Relaxed structures from a DFT study of Se on O's site in MoO3 (Pnma)

They can include metastable forms and reference structures, such as a clean host or a free molecule. Learned potentials proposed many of the starting structures, and made any amorphous part.

A periodic cell (Mo32O95Se), relaxed in DD-RSH-CAM with forces of up to 0.35 eV/Å left:
128
Lattice="0 7.3568 -7.8071 0 -7.3568 -7.8071 -13.7642 0 0" pbc="T T T"
Mo -5.451 0.92 -14.006
O -3.833 0.92 -13.801
O -5.956 -0.923 -13.693
O -1.279 -0.915 -13.734
O -7.713 0.92 -13.642
O -9.801 -0.984 -13.505
O -12.754 0.921 -13.533
Mo -8.179 -0.934 -13.305
Mo -1.446 -0.918 -12.043
Mo -1.446 2.758 -12.043
O -5.622 -2.749 -11.791
O -3.065 -0.925 -11.831
O -5.639 0.92 -11.79
O -3.065 2.765 -11.832
O -0.938 -2.758 -11.737
O -12.951 -0.922 -11.679
O -0.952 0.92 -11.714
O -12.951 2.762 -11.677
O -10.817 -2.752 -11.572
O -8.003 -0.913 -11.617
O -10.826 0.919 -11.632
O -8.002 2.752 -11.617
Mo -12.438 -2.758 -11.372
Mo -12.442 0.92 -11.384
Mo -5.436 -2.744 -10.102
Mo -5.44 0.92 -10.099
Mo -5.436 4.583 -10.102
O -3.818 -2.745 -9.893
O -3.821 0.92 -9.907
O -3.818 4.585 -9.894
O -5.948 -4.59 -9.795
O -1.287 -4.579 -9.837
O -7.681 -2.741 -9.752
O -5.946 -0.911 -9.778
O -1.249 -0.916 -9.833
O -5.946 2.75 -9.776
O -1.25 2.756 -9.833
O -7.681 4.581 -9.753
O -9.794 -4.533 -9.677
O -12.625 -2.761 -9.682
O -12.588 0.919 -9.686
O -7.722 0.92 -9.726
O -12.625 4.603 -9.682
O -9.838 -0.932 -9.634
O -9.838 2.771 -9.634
Mo -8.175 -4.577 -9.447
Mo -8.221 -0.916 -9.422
Mo -8.221 2.756 -9.422
Mo -1.469 -4.575 -8.149
Mo -1.439 -0.907 -8.143
Mo -1.439 2.747 -8.143
Mo -1.469 6.415 -8.149
O -5.637 -6.438 -7.889
O -3.091 -4.564 -7.933
O -5.629 -2.754 -7.889
O -3.06 -0.885 -7.944
O -5.634 0.919 -7.889
O -3.059 2.725 -7.943
O -5.629 4.595 -7.889
O -3.091 6.403 -7.934
O -0.999 -6.437 -7.847
O -13.03 -4.572 -7.777
O -8.018 -4.576 -7.752
O -0.961 -2.738 -7.823
O -12.927 -0.92 -7.783
O -0.907 0.92 -7.826
O -12.927 2.76 -7.785
O -0.961 4.578 -7.823
O -13.03 6.412 -7.776
O -8.017 6.416 -7.752
Se -10.438 -6.436 -7.663
O -10.836 -2.816 -7.679
O -8.046 -0.931 -7.728
O -10.79 0.92 -7.679
O -8.046 2.771 -7.728
O -10.836 4.654 -7.679
Mo -12.455 -2.764 -7.464
Mo -12.411 0.92 -7.473
Mo -12.455 4.604 -7.463
Mo -12.585 -6.437 -7.42
Mo -5.444 -2.748 -6.199
Mo -5.445 0.919 -6.198
Mo -5.444 4.587 -6.199
O -3.825 -2.744 -5.993
O -3.827 0.919 -5.996
O -3.826 4.584 -5.993
O -5.956 -4.594 -5.887
O -1.278 -4.601 -5.927
O -5.953 -0.915 -5.883
O -1.247 -0.911 -5.934
O -7.726 0.92 -5.85
O -5.953 2.754 -5.884
O -1.246 2.751 -5.934
O -12.624 -2.756 -5.77
O -7.691 -2.752 -5.828
O -12.585 0.921 -5.782
O -12.623 4.595 -5.769
O -7.69 4.592 -5.828
O -9.801 -4.533 -5.697
O -9.848 -0.931 -5.71
O -9.847 2.771 -5.71
Mo -8.178 -4.584 -5.498
Mo -8.225 -0.915 -5.531
Mo -8.225 2.755 -5.531
Mo -1.438 -0.92 -4.245
Mo -1.438 2.76 -4.245
O -5.622 -2.77 -3.985
O -3.06 -0.918 -4.049
O -5.633 0.92 -3.987
O -3.06 2.759 -4.049
O -0.938 -2.758 -3.93
O -12.948 -0.92 -3.88
O -0.94 0.92 -3.926
O -12.948 2.76 -3.878
O -10.817 -2.764 -3.765
O -8.013 -0.916 -3.843
O -8.012 2.756 -3.843
O -10.819 0.92 -3.696
Mo -12.438 -2.758 -3.565
Mo -12.45 0.92 -3.552
Mo -5.449 0.92 -2.297
O -3.831 0.92 -2.086
O -5.948 -0.927 -1.989
O -1.286 -0.937 -2.03
O -9.795 -0.985 -1.869
O -12.696 0.919 -1.875
O -7.696 0.92 -1.934
Mo -8.176 -0.94 -1.641

A periodic cell (Mo32O95Se, charge -1, net moment 1 μB), relaxed in DD-RSH-CAM with forces of up to 0.41 eV/Å left:
128
Lattice="0 7.3568 -7.8071 0 -7.3568 -7.8071 -13.7642 0 0" pbc="T T T"
Mo -5.444 0.919 -14.003
O -3.822 0.919 -13.787
O -5.933 -0.92 -13.694
O -1.284 -0.918 -13.733
O -7.686 0.919 -13.625
O -9.799 -0.989 -13.514
O -12.751 0.92 -13.54
Mo -8.17 -0.939 -13.336
Mo -1.452 -0.919 -12.041
Mo -1.452 2.757 -12.041
O -5.603 -2.747 -11.785
O -3.07 -0.925 -11.827
O -5.621 0.92 -11.783
O -3.07 2.763 -11.827
O -0.945 -2.759 -11.736
O -12.958 -0.923 -11.682
O -0.958 0.919 -11.714
O -12.957 2.761 -11.681
O -10.822 -2.75 -11.573
O -8.006 -0.907 -11.625
O -10.829 0.919 -11.636
O -8.006 2.746 -11.626
Mo -12.44 -2.759 -11.375
Mo -12.443 0.919 -11.391
Mo -5.431 -2.749 -10.095
Mo -5.434 0.919 -10.093
Mo -5.431 4.587 -10.095
O -3.809 -2.748 -9.88
O -3.812 0.919 -9.891
O -3.809 4.586 -9.88
O -5.923 -4.592 -9.797
O -1.289 -4.582 -9.837
O -5.925 -0.913 -9.777
O -1.256 -0.918 -9.832
O -5.925 2.752 -9.776
O -1.256 2.756 -9.832
O -9.806 -4.539 -9.688
O -12.633 -2.761 -9.684
O -7.652 -2.737 -9.717
O -12.594 0.919 -9.69
O -7.685 0.919 -9.687
O -12.632 4.6 -9.684
O -7.651 4.577 -9.717
O -9.839 -0.926 -9.635
O -9.839 2.765 -9.636
Mo -8.177 -4.575 -9.501
Mo -8.217 -0.915 -9.446
Mo -8.217 2.754 -9.446
Mo -1.472 -4.58 -8.147
Mo -1.444 -0.91 -8.142
Mo -1.444 2.748 -8.142
Mo -1.472 6.419 -8.148
O -5.616 -6.438 -7.885
O -3.091 -4.565 -7.93
O -5.607 -2.756 -7.882
O -3.064 -0.89 -7.939
O -5.615 0.919 -7.88
O -3.063 2.729 -7.938
O -5.608 4.595 -7.882
O -3.091 6.403 -7.93
O -1.018 -6.438 -7.846
O -13.029 -4.569 -7.781
O -8.026 -4.586 -7.773
O -0.962 -2.742 -7.823
O -12.935 -0.92 -7.786
O -0.917 0.919 -7.826
O -12.935 2.758 -7.786
O -0.962 4.58 -7.823
O -13.028 6.407 -7.78
O -8.025 6.425 -7.772
Se -10.447 -6.438 -7.664
O -10.837 -2.812 -7.683
O -8.047 -0.927 -7.721
O -10.799 0.919 -7.68
O -8.047 2.765 -7.721
O -10.837 4.65 -7.683
Mo -12.454 -2.765 -7.466
Mo -12.417 0.919 -7.476
Mo -12.454 4.604 -7.466
Mo -12.598 -6.437 -7.433
Mo -5.437 -2.751 -6.193
Mo -5.439 0.919 -6.19
Mo -5.437 4.59 -6.193
O -3.815 -2.75 -5.976
O -3.817 0.919 -5.981
O -3.815 4.588 -5.976
O -5.933 -4.598 -5.888
O -1.284 -4.6 -5.926
O -5.928 -0.918 -5.885
O -1.253 -0.913 -5.933
O -5.928 2.756 -5.885
O -1.252 2.751 -5.933
O -12.627 -2.754 -5.77
O -7.655 -2.759 -5.802
O -12.596 0.92 -5.783
O -7.691 0.919 -5.801
O -12.627 4.592 -5.77
O -7.655 4.599 -5.801
O -9.799 -4.53 -5.707
O -9.854 -0.928 -5.713
O -9.855 2.767 -5.714
Mo -8.227 -0.915 -5.57
Mo -8.228 2.754 -5.571
Mo -8.17 -4.579 -5.53
Mo -1.445 -0.921 -4.242
Mo -1.445 2.76 -4.242
O -5.602 -2.771 -3.978
O -3.065 -0.92 -4.044
O -5.611 0.919 -3.982
O -3.065 2.758 -4.045
O -0.945 -2.759 -3.929
O -12.954 -0.921 -3.88
O -0.947 0.919 -3.926
O -12.954 2.76 -3.88
O -10.822 -2.768 -3.766
O -8.01 -0.929 -3.847
O -8.01 2.768 -3.847
O -10.825 0.919 -3.702
Mo -12.44 -2.759 -3.568
Mo -12.452 0.919 -3.555
Mo -5.444 0.919 -2.292
O -3.822 0.919 -2.073
O -5.923 -0.926 -1.99
O -1.288 -0.937 -2.03
O -9.806 -0.979 -1.88
O -12.7 0.919 -1.879
O -7.67 0.919 -1.918
Mo -8.176 -0.943 -1.691

A periodic cell (Mo32O95Se, charge +1, net moment 1 μB), relaxed in DD-RSH-CAM with forces of up to 0.16 eV/Å left:
128
Lattice="0 7.3568 -7.8071 0 -7.3568 -7.8071 -13.7642 0 0" pbc="T T T"
Mo -5.444 0.92 -14.006
O -3.826 0.919 -13.795
O -5.964 -0.922 -13.692
O -1.27 -0.906 -13.747
O -9.799 -0.886 -13.555
O -12.603 0.921 -13.612
O -7.691 0.92 -13.642
Mo -8.172 -0.926 -13.308
Mo -1.433 -0.924 -12.05
Mo -1.433 2.764 -12.05
O -5.629 -2.746 -11.793
O -3.049 -0.914 -11.834
O -5.644 0.92 -11.79
O -0.897 0.92 -11.751
O -3.049 2.754 -11.836
O -0.926 -2.757 -11.742
O -12.941 -0.907 -11.676
O -12.941 2.747 -11.675
O -10.806 -2.742 -11.563
O -8.033 -0.915 -11.621
O -10.84 0.92 -11.596
O -8.033 2.754 -11.621
Mo -12.426 -2.755 -11.367
Mo -12.449 0.92 -11.31
Mo -5.438 -2.742 -10.103
Mo -5.448 0.92 -10.099
Mo -5.438 4.582 -10.104
O -3.819 -2.74 -9.902
O -3.828 0.92 -9.91
O -3.819 4.579 -9.902
O -5.948 -4.589 -9.799
O -1.296 -4.565 -9.833
O -7.704 -2.748 -9.752
O -5.961 -0.913 -9.781
O -1.248 -0.896 -9.834
O -1.249 2.736 -9.835
O -5.961 2.753 -9.78
O -7.704 4.587 -9.752
O -9.801 -4.627 -9.658
O -12.624 -2.744 -9.678
O -7.732 0.92 -9.724
O -12.624 4.586 -9.678
O -9.848 -0.924 -9.618
O -12.578 0.919 -9.625
O -9.848 2.763 -9.618
Mo -8.167 -4.582 -9.453
Mo -8.229 -0.915 -9.413
Mo -8.229 2.754 -9.413
Mo -1.488 -4.531 -8.15
Mo -1.488 6.371 -8.15
Mo -1.454 -0.89 -8.145
Mo -1.454 2.73 -8.145
O -3.074 -0.873 -7.955
O -3.074 2.712 -7.954
O -5.624 -6.438 -7.888
O -0.966 -6.437 -7.873
O -3.106 -4.565 -7.934
O -5.631 -2.755 -7.89
O -5.643 0.919 -7.889
O -5.631 4.595 -7.89
O -3.106 6.405 -7.936
O -13.054 -4.551 -7.788
O -8.002 -4.592 -7.763
O -0.978 -2.722 -7.82
O -12.92 -0.915 -7.764
O -0.91 0.92 -7.811
O -12.92 2.755 -7.766
O -0.978 4.562 -7.82
O -13.055 6.391 -7.787
O -8.002 6.431 -7.763
Se -10.407 -6.437 -7.699
O -10.834 -2.837 -7.675
O -8.049 -0.933 -7.721
O -8.049 2.772 -7.722
O -10.834 4.676 -7.675
O -10.784 0.92 -7.625
Mo -12.736 -6.437 -7.465
Mo -12.451 -2.751 -7.458
Mo -12.451 4.59 -7.458
Mo -12.405 0.92 -7.434
Mo -5.447 -2.746 -6.2
Mo -5.452 0.919 -6.199
Mo -5.447 4.585 -6.2
O -3.828 -2.745 -5.994
O -3.833 0.92 -6
O -3.828 4.585 -5.994
O -5.964 -4.595 -5.886
O -1.268 -4.611 -5.94
O -5.962 -0.917 -5.883
O -1.244 -0.902 -5.933
O -1.243 2.742 -5.933
O -5.962 2.757 -5.884
O -12.618 -2.76 -5.763
O -7.707 -2.765 -5.831
O -7.739 0.92 -5.844
O -12.618 4.599 -5.763
O -7.707 4.604 -5.831
O -9.799 -4.631 -5.747
O -9.854 -0.943 -5.708
O -12.604 0.921 -5.744
O -9.854 2.783 -5.709
Mo -8.172 -4.591 -5.501
Mo -8.232 -0.918 -5.531
Mo -8.232 2.757 -5.531
Mo -1.434 -0.914 -4.245
Mo -1.434 2.754 -4.245
O -3.053 -0.914 -4.052
O -3.053 2.753 -4.053
O -5.628 -2.773 -3.986
O -5.627 0.92 -3.989
O -0.926 -2.759 -3.935
O -12.928 -0.913 -3.854
O -0.923 0.92 -3.9
O -12.929 2.753 -3.853
O -10.806 -2.774 -3.755
O -8.019 -0.922 -3.843
O -10.801 0.92 -3.761
O -8.019 2.762 -3.842
Mo -12.426 -2.762 -3.56
Mo -12.418 0.92 -3.552
Mo -5.441 0.919 -2.301
O -3.822 0.92 -2.088
O -1.294 -0.952 -2.026
O -5.948 -0.929 -1.993
O -9.8 -0.89 -1.851
O -7.673 0.92 -1.943
O -12.573 0.919 -1.839
Mo -8.166 -0.936 -1.646

A periodic cell (Mo32O95Se, charge +2), relaxed in HSE06 with forces of up to 0.22 eV/Å left:
128
Lattice="0 7.3568 -7.8071 0 -7.3568 -7.8071 -13.7642 0 0" pbc="T T T"
Mo -5.429 0.864 -14
O -3.799 0.978 -13.775
O -5.896 -0.96 -13.7
O -1.253 -0.887 -13.731
O -7.646 0.86 -13.709
O -9.843 -0.885 -13.564
O -12.58 0.998 -13.585
Mo -8.2 -0.964 -13.345
Mo -1.442 -0.911 -12.016
Mo -1.438 2.782 -12.013
O -5.586 -2.759 -11.814
O -3.08 -0.909 -11.832
O -5.658 0.913 -11.807
O -8.265 2.705 -11.779
O -3.074 2.78 -11.815
O -0.923 -2.745 -11.709
O -12.907 -0.886 -11.679
O -0.904 0.937 -11.719
O -12.911 2.766 -11.653
O -8.039 -0.921 -11.641
O -10.777 0.934 -11.557
O -10.738 -2.708 -11.55
Mo -12.376 -2.732 -11.358
Mo -12.409 0.935 -11.296
Mo -5.406 -2.752 -10.104
Mo -5.444 0.913 -10.096
Mo -5.454 4.579 -10.111
O -3.773 -2.741 -9.888
O -3.809 0.951 -9.919
O -3.818 4.567 -9.947
O -5.919 -4.603 -9.817
O -1.29 -4.553 -9.808
O -7.716 -2.744 -9.803
O -5.943 -0.921 -9.776
O -1.247 -0.877 -9.818
O -7.781 0.921 -9.758
O -6.021 2.747 -9.806
O -1.233 2.763 -9.812
O -7.788 4.569 -9.797
O -9.84 -4.587 -9.737
O -12.582 -2.712 -9.652
Mo -8.192 -4.578 -9.552
O -9.907 -0.939 -9.626
O -12.56 0.931 -9.595
O -9.913 2.751 -9.621
O -12.548 4.607 -9.649
Mo -8.271 -0.919 -9.449
Mo -8.279 2.751 -9.408
Mo -1.509 -4.512 -8.109
Mo -1.475 -0.868 -8.113
Mo -1.456 2.75 -8.108
Mo -1.491 6.387 -8.103
O -5.604 -6.444 -7.898
O -3.147 -4.578 -7.921
O -5.651 -2.79 -7.881
O -3.115 -0.858 -7.946
O -5.66 0.907 -7.895
O -3.096 2.729 -7.942
O -5.621 4.554 -7.909
O -3.131 6.42 -7.928
O -0.944 -6.421 -7.837
O -7.995 -4.602 -7.831
O -13.042 -4.52 -7.782
O -1.004 -2.703 -7.787
O -12.877 -0.898 -7.751
O -0.913 0.937 -7.778
O -12.882 2.776 -7.755
O -0.966 4.588 -7.779
O -12.959 6.425 -7.757
O -7.998 6.402 -7.777
O -8.074 -0.95 -7.735
O -8.094 2.761 -7.704
O -10.769 -2.867 -7.619
O -10.719 0.949 -7.596
O -10.738 4.646 -7.629
Se -10.286 -6.164 -7.526
Mo -12.715 -6.399 -7.45
Mo -12.41 -2.727 -7.446
Mo -12.361 0.942 -7.417
Mo -12.378 4.606 -7.444
Mo -5.441 -2.746 -6.176
Mo -5.432 0.898 -6.189
Mo -5.387 4.543 -6.203
O -9.879 -5.188 -6.105
O -3.808 -2.775 -5.998
O -3.796 0.883 -6.02
O -3.75 4.544 -6.031
O -6.111 -4.612 -5.865
O -1.268 -4.586 -5.921
O -7.918 -2.83 -5.897
O -5.995 -0.953 -5.884
O -1.231 -0.878 -5.91
O -7.804 0.907 -5.868
O -5.937 2.728 -5.879
O -1.22 2.75 -5.908
O -7.726 4.58 -5.862
O -12.612 -2.737 -5.737
O -9.971 -0.904 -5.737
O -12.58 0.941 -5.713
O -9.924 2.797 -5.664
O -12.582 4.604 -5.734
Mo -8.142 -4.642 -5.648
Mo -8.334 -0.905 -5.579
Mo -8.283 2.751 -5.561
Mo -1.426 -0.897 -4.204
Mo -1.432 2.762 -4.204
O -5.695 -2.797 -4.019
O -3.066 -0.908 -4.028
O -5.627 0.884 -4.013
O -3.073 2.744 -4.04
O -0.907 -2.739 -3.896
O -8.098 -0.961 -3.878
O -7.988 2.751 -3.862
O -10.737 -2.8 -3.786
O -12.87 -0.889 -3.815
O -10.72 0.927 -3.794
O -0.893 0.934 -3.844
O -12.873 2.76 -3.807
Mo -12.374 -2.751 -3.55
Mo -12.341 0.936 -3.513
Mo -5.42 0.906 -2.305
O -3.785 0.899 -2.109
O -5.953 -0.947 -1.995
O -1.261 -0.931 -1.993
O -7.707 0.903 -1.997
O -9.89 -0.825 -1.789
O -12.393 0.931 -1.759
Mo -8.238 -0.928 -1.67

A periodic cell (Mo32O95Se, charge +2), relaxed in DD-RSH-CAM with forces of up to 0.27 eV/Å left:
128
Lattice="0 7.3568 -7.8071 0 -7.3568 -7.8071 -13.7642 0 0" pbc="T T T"
Mo -5.461 0.858 -14.018
O -3.85 0.982 -13.77
O -5.913 -0.964 -13.715
O -1.24 -0.884 -13.732
O -7.633 0.857 -13.685
O -9.8 -0.916 -13.554
O -12.577 1.024 -13.59
Mo -8.18 -0.977 -13.328
Mo -1.413 -0.91 -12.033
Mo -1.411 2.784 -12.027
O -5.593 -2.755 -11.816
O -3.031 -0.907 -11.83
O -5.663 0.916 -11.804
O -8.259 2.708 -11.793
O -3.025 2.78 -11.805
O -0.901 -2.745 -11.724
O -12.927 -0.886 -11.663
O -0.882 0.937 -11.732
O -8.024 -0.931 -11.642
O -10.831 0.931 -11.551
O -12.929 2.769 -11.625
O -10.794 -2.706 -11.549
Mo -12.41 -2.733 -11.335
Mo -12.441 0.935 -11.269
Mo -5.43 -2.744 -10.124
Mo -5.471 0.918 -10.112
Mo -5.485 4.581 -10.129
O -3.816 -2.735 -9.885
O -3.855 0.957 -9.909
O -3.867 4.569 -9.949
O -5.936 -4.599 -9.835
O -1.281 -4.555 -9.809
O -9.777 -4.549 -9.786
O -7.681 -2.738 -9.792
O -5.956 -0.914 -9.791
O -1.237 -0.877 -9.816
O -7.762 0.924 -9.754
O -6.038 2.751 -9.819
O -1.218 2.766 -9.806
O -7.777 4.576 -9.779
O -12.599 -2.719 -9.646
O -9.857 -0.943 -9.632
O -12.574 0.925 -9.586
O -9.871 2.751 -9.619
O -12.563 4.626 -9.637
Mo -8.156 -4.566 -9.546
Mo -8.24 -0.915 -9.438
Mo -8.255 2.754 -9.396
Mo -1.483 -4.516 -8.127
Mo -1.446 -0.868 -8.127
Mo -1.422 2.753 -8.119
Mo -1.465 6.394 -8.114
O -5.619 -6.443 -7.898
O -3.101 -4.581 -7.921
O -5.667 -2.794 -7.883
O -3.065 -0.859 -7.942
O -5.673 0.904 -7.896
O -3.042 2.735 -7.937
O -5.631 4.555 -7.911
O -3.086 6.416 -7.933
O -0.914 -6.42 -7.844
O -8.01 -4.601 -7.839
O -13.064 -4.547 -7.761
O -0.976 -2.705 -7.802
O -0.892 0.939 -7.791
O -0.927 4.598 -7.792
O -7.993 6.418 -7.777
O -12.899 -0.904 -7.732
O -8.061 -0.947 -7.743
O -12.892 2.775 -7.74
O -8.077 2.758 -7.712
O -12.954 6.465 -7.72
Se -10.316 -6.087 -7.551
O -10.838 -2.886 -7.626
O -10.769 0.937 -7.599
O -10.788 4.645 -7.632
Mo -12.682 -6.405 -7.433
Mo -12.456 -2.732 -7.425
Mo -12.389 0.934 -7.397
Mo -12.406 4.594 -7.428
Mo -5.491 -2.756 -6.194
Mo -5.468 0.892 -6.207
Mo -5.418 4.54 -6.222
O -9.849 -5.208 -6.092
O -3.878 -2.792 -5.99
O -3.851 0.877 -6.02
O -3.8 4.538 -6.03
O -6.136 -4.621 -5.882
O -1.259 -4.586 -5.917
O -7.89 -2.836 -5.89
O -6.021 -0.96 -5.896
O -1.218 -0.879 -5.91
O -7.779 0.897 -5.859
O -5.958 2.724 -5.895
O -1.204 2.752 -5.908
O -7.7 4.575 -5.857
O -12.629 -2.748 -5.735
O -9.926 -0.917 -5.747
O -12.586 0.939 -5.71
O -9.87 2.79 -5.675
O -12.592 4.605 -5.739
Mo -8.156 -4.657 -5.641
Mo -8.307 -0.923 -5.565
Mo -8.246 2.739 -5.551
Mo -1.397 -0.895 -4.22
Mo -1.402 2.76 -4.22
O -5.713 -2.796 -4.016
O -3.016 -0.906 -4.027
O -5.636 0.881 -4.014
O -3.023 2.74 -4.043
O -0.888 -2.736 -3.905
O -8.101 -0.959 -3.878
O -0.871 0.934 -3.858
O -7.969 2.749 -3.872
O -10.791 -2.796 -3.777
O -12.887 -0.888 -3.806
O -10.768 0.926 -3.8
O -12.889 2.757 -3.793
Mo -12.407 -2.747 -3.523
Mo -12.364 0.936 -3.492
Mo -5.451 0.906 -2.324
O -3.834 0.897 -2.104
O -5.976 -0.945 -2.008
O -1.245 -0.927 -1.987
O -7.685 0.909 -1.985
O -9.849 -0.805 -1.788
O -12.385 0.926 -1.755
Mo -8.216 -0.92 -1.652

A periodic cell (Mo32O95Se, charge +2), relaxed in DD-RSH-CAM with forces of up to 0.14 eV/Å left:
128
Lattice="0 7.3568 -7.8071 0 -7.3568 -7.8071 -13.7642 0 0" pbc="T T T"
Mo -5.451 0.857 -14.018
O -3.842 0.979 -13.774
O -5.917 -0.963 -13.717
O -1.246 -0.889 -13.728
O -7.634 0.865 -13.697
O -9.795 -0.884 -13.574
O -12.589 0.987 -13.581
Mo -8.171 -0.969 -13.334
Mo -1.415 -0.91 -12.03
Mo -1.411 2.783 -12.026
O -5.592 -2.758 -11.816
O -3.035 -0.909 -11.825
O -5.666 0.912 -11.808
O -8.255 2.704 -11.804
O -3.027 2.781 -11.806
O -0.905 -2.744 -11.719
O -12.932 -0.886 -11.659
O -0.886 0.938 -11.733
O -8.026 -0.925 -11.648
O -10.83 0.936 -11.559
O -12.935 2.767 -11.635
O -10.788 -2.708 -11.548
Mo -12.408 -2.732 -11.34
Mo -12.441 0.935 -11.277
Mo -5.431 -2.751 -10.124
Mo -5.47 0.912 -10.115
Mo -5.482 4.577 -10.133
O -3.865 4.565 -9.953
O -3.819 -2.739 -9.886
O -3.855 0.954 -9.918
O -5.94 -4.604 -9.832
O -1.285 -4.548 -9.808
O -7.691 -2.748 -9.791
O -5.96 -0.92 -9.793
O -1.24 -0.872 -9.816
O -6.04 2.747 -9.823
O -1.224 2.761 -9.808
O -7.766 4.569 -9.782
O -9.793 -4.59 -9.742
O -12.595 -2.707 -9.652
O -7.759 0.921 -9.749
O -9.854 -0.943 -9.636
O -12.572 0.931 -9.592
O -9.858 2.748 -9.626
O -12.562 4.606 -9.646
Mo -8.163 -4.579 -9.539
Mo -8.239 -0.919 -9.436
Mo -8.246 2.75 -9.385
Mo -1.481 -4.503 -8.127
Mo -1.448 -0.864 -8.128
Mo -1.428 2.748 -8.121
Mo -1.46 6.381 -8.118
O -5.609 -6.446 -7.898
O -3.099 -4.571 -7.915
O -5.658 -2.791 -7.88
O -3.07 -0.854 -7.942
O -5.67 0.905 -7.897
O -3.05 2.731 -7.936
O -5.63 4.552 -7.913
O -3.082 6.41 -7.927
O -0.939 -6.421 -7.84
O -7.993 -4.602 -7.834
O -13.063 -4.506 -7.775
O -0.982 -2.693 -7.798
O -0.896 0.938 -7.786
O -0.944 4.582 -7.79
O -7.988 6.406 -7.781
O -12.902 -0.896 -7.738
O -8.06 -0.95 -7.74
O -12.903 2.776 -7.741
O -8.082 2.759 -7.698
O -12.98 6.415 -7.747
O -10.822 -2.873 -7.622
O -10.769 0.946 -7.593
O -10.786 4.643 -7.628
Se -10.261 -6.153 -7.503
Mo -12.747 -6.396 -7.423
Mo -12.444 -2.724 -7.427
Mo -12.392 0.943 -7.397
Mo -12.408 4.606 -7.425
Mo -5.468 -2.746 -6.193
Mo -5.461 0.897 -6.208
Mo -5.415 4.539 -6.224
O -9.852 -5.177 -6.116
O -3.855 -2.781 -5.997
O -3.845 0.878 -6.022
O -3.798 4.54 -6.034
O -6.123 -4.615 -5.881
O -1.258 -4.582 -5.916
O -7.89 -2.836 -5.895
O -6.015 -0.956 -5.897
O -1.222 -0.875 -5.906
O -7.779 0.906 -5.856
O -5.957 2.726 -5.894
O -1.211 2.751 -5.905
O -7.704 4.58 -5.851
O -12.626 -2.734 -5.736
O -9.921 -0.906 -5.744
O -12.594 0.942 -5.711
O -9.873 2.793 -5.662
O -12.594 4.604 -5.732
Mo -8.123 -4.639 -5.648
Mo -8.304 -0.906 -5.568
Mo -8.251 2.746 -5.543
Mo -1.398 -0.894 -4.218
Mo -1.405 2.762 -4.219
O -5.708 -2.799 -4.022
O -3.019 -0.905 -4.023
O -5.634 0.884 -4.016
O -3.027 2.744 -4.039
O -0.889 -2.736 -3.906
O -8.089 -0.963 -3.884
O -0.876 0.936 -3.853
O -7.974 2.748 -3.86
O -10.79 -2.796 -3.781
O -12.895 -0.886 -3.796
O -10.776 0.928 -3.794
O -12.898 2.76 -3.79
Mo -12.407 -2.749 -3.53
Mo -12.375 0.938 -3.485
Mo -5.445 0.905 -2.325
O -3.83 0.897 -2.108
O -5.972 -0.948 -2.013
O -1.251 -0.934 -1.991
O -7.685 0.904 -1.983
O -9.841 -0.824 -1.798
O -12.403 0.942 -1.752
Mo -8.209 -0.929 -1.656
